DFT-r2SCAN gives AlSF (P4₂/mmc, no. 131) a high-frequency relative permittivity of 4.04, a lowest optical phonon frequency at Γ of 199 cm-1 and a highest Γ-point phonon frequency including LO–TO splitting of 700 cm-1. DFT-r2SCAN gives monoclinic lanthanum tantalate a high-frequency relative permittivity of 4.72, a lowest optical phonon frequency at Γ of 30 cm-1, a highest Γ-point phonon frequency including LO–TO splitting of 866 cm-1 and a mean infrared-active phonon frequency of 85 cm-1. Measurements on it find an electronic permittivity of 4.63 (monoclinic P21/c, ceramic, 300 K, infrared reflectivity fit).